vdW-DF-cx predicts that MnO4Pb2 (P-421c, No. 114) has a lattice constant a of 12.746 Å and a lattice constant c of 5.130 Å. Measurements on MnO4Pb2 (P-421c) find a = 12.773, c = 5.142 Å (diffraction). GGA-PBEsol predicts that ThRh3 (Pm-3m) has a lattice constant a of 4.068 Å. In the lab, ThRh3 (Pm-3m) shows a = 4.11 Å (AuCu3 type, polycrystal, 298 K, about 2% off stoichiometry, Rh-poor, X-ray powder diffraction). GGA-PBEsol gives perovskite praseodymium scandate a lattice constant a of 5.778 Å, a lattice constant b of 8.001 Å and a lattice constant c of 5.579 Å. Experiment gives PrScO3 (Pnma) a = 5.78, b = 8.024, c = 5.607 Å (orthorhombic perovskite, Pnma setting, powder X-ray diffraction, on the paper's own axes). DFT-LDA gives EuGeLi2S4 (I-42m, No. 121) a lattice constant a of 6.410 Å and a lattice constant c of 7.354 Å. Measurements on it find a = 6.545, c = 7.696 Å (tetragonal, 173 K). SCAN gives α-antimony tetroxide a lattice constant a of 5.460 Å, a lattice constant b of 4.831 Å and a lattice constant c of 11.837 Å. Measurements on SbO2 (Pna21) find a = 5.456, b = 4.814, c = 11.787 Å (diffraction, on the paper's own axes). rev-vdW-DF2 predicts that cubic silicon hexaboride has a lattice constant a of 4.130 Å. Experiment gives it a = 4.13 Å (diffraction). vdW-DF3-opt2 gives spinel Sn3N4 (Fd-3m) a lattice constant a of 9.085 Å. Experimentally, it has a = 9.037 Å (powder, neutron diffraction). GGA-PBEsol gives calciotantite (CaO11Ta4) a lattice constant a of 6.205 Å and a lattice constant c of 12.302 Å. Experimentally, it has a = 6.217, c = 12.271 Å (diffraction). GGA-PBEsol gives monoclinic chromium(III) chloride a lattice constant a of 5.935 Å, a lattice constant b of 10.278 Å, a lattice constant c of 6.452 Å and a cell angle β of 106.67 degrees. In the lab, it shows a = 5.967, b = 10.332, c = 6.131 Å (single crystal, 293 K, single-crystal X-ray diffraction, on the paper's own axes). PBE+D3 predicts that spinel CuS4V2 has a lattice constant a of 9.696 Å. As measured, CuS4V2 (Fd-3m) has a = 9.824 Å (spinel). HSE06+D3 gives sodium sulfite (Na2SO3) (P-3, No. 147) a lattice constant a of 5.396 Å and a lattice constant c of 5.941 Å. When it is measured, a = 5.459, c = 6.165 Å. vdW-DF-cx gives BaCuFSe (P4/nmm, No. 129) a lattice constant a of 4.196 Å and a lattice constant c of 9.015 Å. As measured, BaCuFSe (P4/nmm) has a = 4.239, c = 9.122 Å. HSEsol gives vacancy-ordered double perovskite rubidium hexabromostannate (Fm-3m, No. 225) a lattice constant a of 10.638 Å. Experimentally, it has a = 10.678 Å (powder X-ray diffraction). DFT-LDA gives AsKSe2 (Cc, No. 9) a lattice constant a of 7.524 Å, a lattice constant b of 10.107 Å, a lattice constant c of 12.390 Å and a cell angle β of 108.75 degrees. PBE+D3 predicts that Cs2Sb (Pnma, No. 62) has a lattice constant a of 16.071 Å, a lattice constant b of 6.350 Å and a lattice constant c of 11.159 Å. Measurements on Cs2Sb (Pnma) find a = 15.985, b = 6.319, c = 10.995 Å (diffraction, on the paper's own axes). r2SCAN+rVV10 predicts that zirconium nickel tin half-Heusler has a lattice constant a of 6.094 Å. Measurements on it find a = 6.109 Å (neutron powder diffraction). r²SCAN gives SnGeS3 (P21/c) a lattice constant a of 7.556 Å, a lattice constant b of 10.739 Å, a lattice constant c of 6.848 Å and a cell angle β of 106.01 degrees. As measured, it has b = 10.22, c = 6.873 Å (on the paper's own axes). rVV10 gives antifluorite Li2S (Fm-3m) a lattice constant a of 5.695 Å. Measurements on it find a = 5.72 Å (anti-fluorite, 298 K). B3LYP predicts that GdPt2 (Fd-3m, No. 227) has a lattice constant a of 7.796 Å. In the lab, GdPt2 (Fd-3m) shows a = 7.577 Å (C15 Cu2Mg type). revPBE+D3 predicts that BaCuFTe (P4/nmm, No. 129) has a lattice constant a of 4.368 Å and a lattice constant c of 9.352 Å. When it is measured, a = 4.43, c = 9.371 Å (cell quoted from ICSD entry 245624). r2SCAN+rVV10 gives S3TaTl (Pnma, No. 62) a lattice constant a of 9.194 Å, a lattice constant b of 3.503 Å and a lattice constant c of 14.274 Å. As measured, it has a = 9.228, b = 3.503, c = 14.209 Å (diffraction, on the paper's own axes). r²SCAN predicts that srebrodolskite (dicalcium ferrite) has a lattice constant a of 5.423 Å, a lattice constant b of 14.668 Å and a lattice constant c of 5.572 Å. In the lab, it shows a = 5.39, b = 14.68, c = 5.64 Å (diffraction, on the paper's own axes). r2SCAN+rVV10 gives CInTi2 MAX phase a lattice constant a of 3.124 Å and a lattice constant c of 14.088 Å. As measured, it has a = 3.134, c = 14.077 Å (polycrystal, X-ray diffraction). rev-vdW-DF2 predicts that Mn3O4 (I41/amd) has a lattice constant a of 5.735 Å and a lattice constant c of 9.380 Å. Measurements on it find a = 5.759, c = 9.46 Å (diffraction). vdW-DF2 gives Al20LaTi2 (Fd-3m, No. 227) a lattice constant a of 14.948 Å. As measured, Al20LaTi2 (Fd-3m) has a = 14.771 Å (298 K, diffraction). B3LYP gives Ba3Dy2P4S16 (Pbcn, No. 60) a lattice constant a of 19.778 Å, a lattice constant b of 10.585 Å and a lattice constant c of 12.972 Å. Experimentally, Ba3Dy2P4S16 (Pbcn) has a = 19.112, b = 10.265, c = 12.602 Å (293 K, diffraction, on the paper's own axes). revPBE+D3 gives scheelite-type strontium tungstate a lattice constant a of 5.455 Å and a lattice constant c of 12.045 Å. Experimentally, SrWO4 (I41/a) has a = 5.4, c = 11.91 Å (scheelite type). PBE0 gives CdCeCsSe3 (Cmcm, No. 63) a lattice constant a of 4.430 Å, a lattice constant b of 16.162 Å and a lattice constant c of 11.534 Å. Experimentally, CdCeCsSe3 (Cmcm) has a = 4.388, b = 15.758, c = 11.424 Å (153 K, diffraction, on the paper's own axes). SCAN gives tetragonal bismuth oxyiodide a lattice constant a of 4.003 Å and a lattice constant c of 9.535 Å. Measurements on it find a = 3.984, c = 9.128 Å (tetragonal). B3LYP predicts that zircon-type holmium orthovanadate has a lattice constant a of 7.149 Å and a lattice constant c of 6.299 Å. As measured, HoVO4 (I41/amd) has a = 7.121, c = 6.293 Å. MS2 predicts that Th3P4-type La3S4 has a lattice constant a of 8.698 Å. Measurements on La3S4 (I-43d) find a = 8.73 Å (diffraction). RPBE gives chromium arsenide (CrAs) (Pnma, No. 62) a lattice constant a of 5.679 Å, a lattice constant b of 3.696 Å and a lattice constant c of 6.251 Å. Experimentally, CrAs (Pnma) has a = 3.49 Å (oP8, on the paper's own axes).